First-principles data

Compound  Space group  System  Functional  Remark  Result  experiment
monoclinic ordered In₀.₇₅Ga₀.₂₅As(010) surface  Cm  8.5 Å thick layer  PET-OMAD-S (machine-learned potential)  -  γ_surf 0.52 J m⁻²  -
monoclinic ordered Si₂.₅Ge₀.₅N₄  Pm  carbon-on-nitrogen substitution (C_N) (site 8 of 8), dopant: C, 12.5%  r2SCAN  -  total magnetization of the cell 1 μ_B; maximum local spin moment 0.384 μ_B  -
rhombohedral ordered Ga₀.₅Al₀.₅N(112̄0) surface  R3m  6.3 Å thick layer  HSE06@PBE  -  E_vac − E_CBM 3.35 eV  -
tetrataenite (FeNi)  -  -  PET-OMat-S (machine-learned potential)  -  volume per atom 11.2 Å³/atom  volume = 11.49 Å³/atom (diffraction)
orthorhombic Si₃GeSn₂(100) surface  Imm2  8.2 Å film with H-terminated surfaces  PW91  -  calculated minimum vertical band gap 0.985 eV  -
trigonal GaIn₂As₃(112̄0) surface  P3m1  8.4 Å thick layer  PBEsol  -  γ_surf 0.54 J m⁻²  -
monoclinic SnGe₂SiO₈  C2  -  LAK  doubtful: it includes the strain energy of another functional's geometry  formation energy -2.07 eV/atom  -
monoclinic As₂Se₃  C2/m  free-standing 2D crystal, 1L nanosheet  PBE+D3(BJ)  -  average nearest-neighbour interatomic distance 2.528 Å; vertical height h between the lowest and highest atoms 5.742 Å; lattice constant a 3.732 Å; unit-cell parameter b 9.392 Å  -
monoclinic SnMg₂Li(010) surface  Cm  8.3 Å thick layer  PBEsol  doubtful: it includes the strain energy of another functional's geometry  γ_surf 0.63 J m⁻²  -
rhombohedral ordered InSe₀.₅S₀.₅  R3m  free-standing 2D crystal, 3 ML  rev-vdW-DF2  doubtful  E_vac − E_CBM 5.09 eV  -
rhombohedral Sc₂Te₃  R3̄m  free-standing 2D crystal, 3 ML  MACE-MPA-0+D3(BJ) (machine-learned potential)  -  energy of cleavage 0.41 J m⁻²  -
4H-Ge  P63/mmc  -  PBE  -  lattice constant a 4.065 Å; lattice parameter c 13.33 Å; density 5.058 g/cm^3; average nearest-neighbour interatomic distance 2.488 Å; d_min (non-H atoms only) 2.484 Å  a = 3.99, c = 13.107 Å (4-layer polytype, powder X-ray diffraction refinement); Ge (Fd-3m): density = 5.4 g/cm³ (printed as specific gravity)
hexagonal InS  P6₃/mmc  -  PBE+D3(BJ)  -  volume per atom 26.4 Å³/atom  InS (Pnnm): volume = 23.29 Å³/atom (diffraction)
tetragonal TiTaC₂(110) surface  P4/mmm  11.0 Å thick layer  PBE  -  work function φ 3.65 eV  -
rhombohedral AgCo(101̄0) surface  R3̄m  5.5 Å thick layer  r2SCAN  -  work function φ 4.31 eV  -
SbGaSe2Te  R3m  -  PBE+D3(BJ)  -  DOS within ~0.2 eV of EF 0.163 states/eV per atom  -
Mg4P2Se  P4/mmm  Te substituting for Se, 1 in 4  PBE  -  DOS within ~0.4 eV of EF 0.415 states/eV per atom  -
rhombohedral BiSb(112̄0) surface  R3m  11.1 Å thick layer  LAK  -  E_vac − E_CBM 4.19 eV  -
orthorhombic GaAgSeS  I2₁2₁2₁  -  revTPSS  doubtful: it includes the strain energy of another functional's geometry  ΔH_mix relative to AgGaS₂ (I4̄2d) and AgGaSe₂ (I4̄2d) 2.982 meV atom⁻¹  -
orthorhombic CdCaS₂O₈(010) surface  Amm2  10.4 Å thick layer  HSE06@PBE  -  calculated band gap 5.57 eV  -
GaAlPAs  P3m1  neutral P-on-As antisite, 36-atom cell, from the pure elements  WC  doubtful: it includes the strain energy of another functional's geometry  defect formation enthalpy ΔHf -0.32 eV  -
ZrTi2GeO8  Pm  -  PBE+U  -  conduction-band effective mass 1.96 m_0  -
Si3C  P3m1  (11-20) surface, 6.7 Å film  PET-OMat-S (machine-learned potential)  -  γ_surf 0.73 J m⁻²  -
Al5Sb2PAs2  Cm  -  PBE  -  hole effective mass (harmonic mean over directions) 0.349 m_0  -
rhombohedral Pt₄Os  R3̄m  neutral missing platinum atom (V_Pt) (next to 12 Pt), cell size N_atoms = 35  rev-vdW-DF2  -  DOS within ~0.4 eV of EF 1.139 states/eV per atom  -
SnSb2Te4  -  In substituting for Sn in a sheet, 1 in 4  RPBE  doubtful: it includes the strain energy of another functional's geometry  substitution energy E_sub 0.25 eV  -
tetragonal Nb₂SrBaO₆  P4/mmm  neutral missing oxygen atom (V_O) (6-fold site), cell size N_atoms = 30  r2SCAN  -  DOS within ~0.4 eV of EF 0.280 states/eV per atom  -
monoclinic Ti₄C₃  C2/m  neutral missing carbon atom (V_C) (5-fold site), (101̄0) biaxial strain ε = +3%, 28-atom cell, Ti-rich limit  PET-OMat-S (machine-learned potential)  -  defect formation enthalpy ΔHf 0.87 eV  -
trigonal SrGeMoO₆  P312  -  PBE  -  hole effective mass (harmonic mean over directions) 2.551 m_0; isotropic shear modulus μ (Hill approximation) 38.84 GPa; modulus of elasticity (Hill average) 102.7 GPa; stiffness matrix element C11 208.6 GPa; stiffness matrix element C12 113.5 GPa  -
MnPtSb  F-43m  (110) surface, 11.0 Å film  BLYP  -  work function φ 4.08 eV  -
monoclinic NiLiO₂  C2/m  -  PBE  -  lattice constant a 5.204 Å; unit-cell parameter b 2.806 Å; lattice parameter c 5.121 Å; density 4.694 g/cm^3; average nearest-neighbour interatomic distance 1.958 Å; angle β between the conventional lattice vectors a and c 112.5 °  NiLiO2 (rhombohedral CsCl2I type, R-3m): density = 4.81 g/cm³
tetragonal YOCl(100) surface  P4/nmm  5.9 Å thick layer  SevenNet-l3i5+D3(BJ) (machine-learned potential)  -  γ_surf 0.99 J m⁻²  -